Calculated properties

Within RPA@PBEsol, antiperovskite PdFe3N (remark: doubtful: it includes the strain energy of another functional's geometry) is found to have a ΔHf of -0.18 eV/atom.
Within GGA-PBEsol, B11 AgTi is found to have a volume per atom of 16.6 Å3/atom. Experiment gives AgTi (P4/mmm) a volume of 17.17 Å³/atom (diffraction).
ordered Sc0.5In0.5N [R-3m] was studied in LDA, where its ΔHf equals -1.14 eV/atom.
fcc palladium (under uniaxial strain of +2.4% in the [110] direction) was studied in rSCAN, where its volume per atom equals 15.0 Å3/atom. Experiment gives unstrained Pd (Fm-3m) a volume of 14.71 Å³/atom (diffraction).